* monoclinic BaIn$_{2}$TeSe$_{3}$ (space group C2), under biaxial strain of -3% in the (100) plane: GGA-PBEsol average volume per atom 30.5 Å³/atom
* orthorhombic Ga$_{3}$AlPAs$_{3}$ (space group Pmm2), under biaxial strain of +0.5% in the (001) plane: DFT-LDA average volume per atom 21.9 Å³/atom
* tetragonal CaZn$_{4}$Se$_{5}$ (calcium zinc selenide) (space group I$\bar{4}$m2): GGA-PBEsol average volume per atom 24.4 Å³/atom
* rhombohedral ZrNiSi$_{4}$ (zirconium nickel silicide) (space group R$\bar{3}$m): PET-OMAD-S (machine-learned potential) average volume per atom 15.4 Å³/atom
* rhombohedral BiGaF$_{6}$ (bismuth gallium fluoride) (space group R$\bar{3}$): PBE0+SOC average volume per atom 16.4 Å³/atom
* Ag3GeS4 (space group I-42m): MACE-MPA-0 (machine-learned potential) average volume per atom 23.0 Å³/atom
* rhombohedral In$_{7}$As$_{2}$Sb$_{5}$ (space group R3m), -0.75% uniaxial strain parallel to [11$\bar{2}$0]: PET-MAD-S 1.6 (machine-learned potential) average volume per atom 32.9 Å³/atom
* InP2O4Br (space group P4/mmm): MACE-MPA-0 (machine-learned potential) average volume per atom 13.2 Å³/atom
* tetragonal W-Rh compound W$_{4}$Rh (space group I4/mmm): MACE-MPA-0 (machine-learned potential) average volume per atom 15.6 Å³/atom
* wurtzite-stannite MgCu$_{2}$SiSe$_{4}$, +1.2% uniaxial strain parallel to [010]: MACE-MPA-0 (machine-learned potential) average volume per atom 22.7 Å³/atom; vs experiment: unstrained MgCu2SiSe4 (Pmn21): volume 21.98 Å³/atom (293 K, diffraction)
* monoclinic Zn$_{6}$TaV$_{3}$O$_{16}$ (zinc tantalum vanadium oxide) (space group Cm): r2SCAN+D3(BJ)-ATM average volume per atom 11.3 Å³/atom
* orthorhombic La$_{2}$CuSbS$_{5}$ (space group Ima2): GGA-PBEsol average volume per atom 20.5 Å³/atom
* orthorhombic strontium zirconium oxide (space group Pnma), under biaxial strain of +2% in the (001) plane: GGA-PBEsol average volume per atom 14.0 Å³/atom; vs experiment: unstrained SrZrO3 (Pnma): volume 13.79 Å³/atom (diffraction)
* tetragonal Rb$_{2}$Li$_{2}$SSe (space group P4mm): optB88-vdW average volume per atom 24.8 Å³/atom
* orthorhombic Sn$_{2}$Si$_{2}$Ge$_{3}$C (space group Cmm2): GGA-PBEsol average volume per atom 21.1 Å³/atom
* RbK4CuSb2 (space group R-3m): r²SCAN average volume per atom 36.4 Å³/atom
* monoclinic Rb$_{2}$SnZn$_{2}$Te$_{4}$ (rubidium tin zinc telluride) (space group C2/m): GGA-PBEsol average volume per atom 33.1 Å³/atom
* cubic Cu-In compound CuIn$_{2}$ (space group Fm$\bar{3}$m): GGA-PBEsol average volume per atom 20.5 Å³/atom
* tetragonal YScSi (yttrium scandium silicide) (space group I4/mmm): GGA-PBEsol average volume per atom 22.1 Å³/atom
* trigonal Cd$_{4}$STe$_{3}$ (space group P3m1): MS1 average volume per atom 32.7 Å³/atom
* Ga3Al2BAs6 (space group P3m1), +0.8% biaxial strain in the (0001) plane: GGA-PBEsol average volume per atom 21.5 Å³/atom
* BaAg2Si2 (space group I4/mmm): r²SCAN average volume per atom 21.8 Å³/atom
* YScSeS (space group Cm): GGA-PBEsol average volume per atom 20.2 Å³/atom
* tetragonal Co-Cu-Ga compound CoCuGa$_{2}$ (space group I$\bar{4}$m2): MACE-MPA-0 (machine-learned potential) average volume per atom 12.8 Å³/atom
* orthorhombic Ru$_{2}$C (ruthenium carbide) (space group Pnnm): r2SCAN+rVV10 average volume per atom 11.2 Å³/atom
* hexagonal Pt-Pd compound PtPd$_{3}$ (space group P$\bar{6}$m2): WC average volume per atom 14.8 Å³/atom
* CdZn3S3Se (space group R3m): r2SCAN+rVV10 average volume per atom 21.5 Å³/atom
* tetragonal Pb$_{2}$SnGeP$_{4}$ (space group I$\bar{4}$): mBEEF (remark: doubtful: it relaxed to a cell whose proportions differ from the given one's by over 8%) average volume per atom 26.7 Å³/atom
* Ruddlesden-Popper Sr3Fe2O6 (space group I4/mmm): rigid-ion Morse (force field) (remark: not the ground state) average volume per atom 13.9 Å³/atom
* CsCaIrH6 (space group F-43m): PET-OMat-S+D3(BJ) (machine-learned potential) average volume per atom 14.0 Å³/atom
* rhombohedral Na$_{3}$InCl$_{6}$ (sodium indium chloride) (space group R$\bar{3}$): PET-OMAD-S (machine-learned potential) average volume per atom 25.3 Å³/atom
* hexagonal NaBeP (sodium beryllium phosphide) (space group P$\bar{6}$m2): PET-OMAD-S (machine-learned potential) average volume per atom 17.1 Å³/atom